DFT results

Task: estimate the PBEsol result for LaPtAuPb2 (P4/nmm).
Answer: ΔH_f -0.48 eV atom⁻¹

Q: What does r2SCANh give for MgBeSnPbP4 (Aem2, #39)?
A: The calculated band gap is 0.98 eV.

Task: estimate the MACE-MPA-0 (machine-learned potential) result for Na2HfTaO6 (P4/mmm, #123).
Answer: G_Hill 72.66 GPa, E_VRH 188.8 GPa, elastic tensor component C11 245.3 GPa, elastic tensor component C12 150.1 GPa, elastic tensor component C13 73.81 GPa and elastic tensor component C33 325.3 GPa

Q: What does r2SCAN give for Sr2BiI (P4/mmm, #123)?
A: The min. optical phonon freq. at Γ (imag. as negative) is 39.55 cm-1.

Task: estimate the EAM (force field) result for FeNiAl2 (P4/mmm, #123).
Answer: min. optical phonon freq. at Γ (imag. as negative) 160.8 cm-1

Q: What does PBEsol give for sanmartinite (ZnWO4)?
A: The electron effective mass is 1.37 m₀.

As measured, CeCu2Si2 (I4/mmm) at ambient pressure has a volume of 16.59 Å³/atom (198 K, diffraction).
Q: What does r2SCAN give for CeCu2Si2 (I4/mmm, #139) (P = 4 GPa)?
A: The average volume per atom is 15.6 Å³/atom.

Task: estimate the LDA result for NbMoCo6 (P4/mmm, #123) (remark: doubtful: it includes the strain energy of another functional's geometry).
Answer: ΔH_f -0.10 eV atom⁻¹

In experiments on Ag2GeS3 (Cmc21), the optical gap is 2.04 eV (extrapolated as for an indirect gap, at an unstated temperature, by diffuse reflectance, on a polycrystalline sample).
Task: estimate the LC-ωPBE result for Ag2GeS3 (Cmc21, #36) (uniaxial strain ε = -1.2% along [010]).
Answer: calculated band gap 6.91 eV

Q: What does PBEsol+D3(BJ) give for BaCdAsF (P4/nmm, #129) (remark: doubtful: it includes the strain energy of another functional's geometry)?
A: The ΔH_f is -1.88 eV atom⁻¹.

Q: What does PBEsol give for LaAg2Pb2 (I4/mmm)?
A: The average volume per atom is 25.6 Å³/atom.

Task: estimate the LDA result for Mo4ReS6Te4 (R3m, #160) (P = 2 GPa).
Answer: calculated band gap 0.00 eV

Task: estimate the SevenNet-0 (machine-learned potential) result for alpha-TeO2 (uniaxial strain ε = +2% along [001]).
Answer: strain-induced change in total energy 0.887 meV per atom and uniaxial stress (tension positive) 0.832 GPa

Task: estimate the HSE06+D3(BJ) result for C30H15IN9 (P1, #1) (P = 3 GPa) (remark: doubtful: a missing or small moment may come from starting with too little spin, or none).
Answer: maximum site-projected spin moment 0.000 μ_B

Task: estimate the optB88-vdW result for Sr3SnSe (Pm-3m, #221).
Answer: isotropic aggregate V_P 3.907 km s⁻¹, polycrystalline transverse sound velocity 2.240 km s⁻¹ and Θ_D (elastic) 219.1 K

Task: estimate the HSE06 result for Pt2NiAgCo8 (P2/m, #10).
Answer: magnetic moment 1.51 μB per atom

Q: What does LDA give for Ti2MoNi (P4/mmm, #123)?
A: The average volume per atom is 13.8 Å³/atom.

Q: What does HSE06 give for La2CdZnAs2O2 (P-4m2, #115)?
A: The electron effective mass is 0.24 m₀.

Task: estimate the PBE0 result for In4SiS4 (Cc).
Answer: calculated minimum direct energy gap 1.618 eV

In the lab, unstrained Sr2MoO4 (I4/mmm) shows a band gap of 0 eV (a metal, no gap).
Q: What does PBEsol+DMFT give for layered perovskite Sr2MoO4 (I4/mmm, #139) (uniaxial strain ε = -1% along [001])?
A: The calculated band gap is 0.00 eV.

Task: estimate the PBEsol result for NiPtSi2 (Pmc21, #26).
Answer: ΔH_f -0.66 eV atom⁻¹

When V3Ir (Pm-3n) is measured, a = 4.788 Å (experimental value quoted from ICSD 104591).
Task: estimate the r2SCAN result for A15 V3Ir (Pm-3n, #223).
Answer: lattice parameter a 4.762 Å, ρ_calc 10.61 g/cc, average nearest-neighbor distance 2.451 Å, minimum distance from V to its nearest neighbors 2.381 Å and longest center-to-vertex distance in the V coordination polyhedron 2.916 Å

Task: estimate the PBEsol+D3 result for InAlPSb (P3m1).
Answer: K_0 61 GPa

Task: estimate the PBEsol result for Nb3Si2 (P4/mbm, #127) ((100)-plane biaxial strain: -0.8%).
Answer: average volume per atom 15.4 Å³/atom

Q: What does SevenNet-0 (machine-learned potential) give for Ag2Cr2O7 (C2/m, #12) (remark: without LO-TO splitting)?
A: The highest optical phonon frequency at Γ is 874 cm-1.

Task: estimate the LDA result for MoCr4Al (F-43m, #216).
Answer: density of states N(E) averaged over approximately E_F ± 0.2 eV 0.626 states/eV per atom

Task: estimate the WC result for CuSnZn2O4 (Pmm2, #25) (remark: doubtful: the smearing may have much effect on the result).
Answer: magnetic moment 0.11 μB per atom

Task: estimate the r2SCAN+SOC result for Hf2Cu2SnSiAs2 (P-4m2, #115).
Answer: ΔH_f -0.46 eV atom⁻¹

Task: estimate the PET-OMat-S (machine-learned potential) result for Ge5S2Se2Te (R3m, #160).
Answer: G_Hill 20.21 GPa, E_VRH 50.91 GPa, elastic tensor component C11 80.21 GPa, elastic tensor component C12 24.76 GPa, elastic tensor component C13 25.43 GPa and elastic tensor component C33 34.30 GPa

Task: estimate the PET-OMAD-S (machine-learned potential) result for orthorhombic-I HfO2 (Pbca, #61) (uniaxial strain ε = -1% along [100]).
Answer: strain-induced change in total energy 1.081 meV per atom and uniaxial stress (tension positive) -3.173 GPa

Task: estimate the PBEsol result for Na4HClBr2 (P2/m, #10).
Answer: average high-frequency dielectric constant 2.915 and zero-frequency electronic refractive index (directional average) 1.707

Task: estimate the HSE06 result for Ca2MgAg4Ga3 (P-4m2, #115).
Answer: average volume per atom 21.7 Å³/atom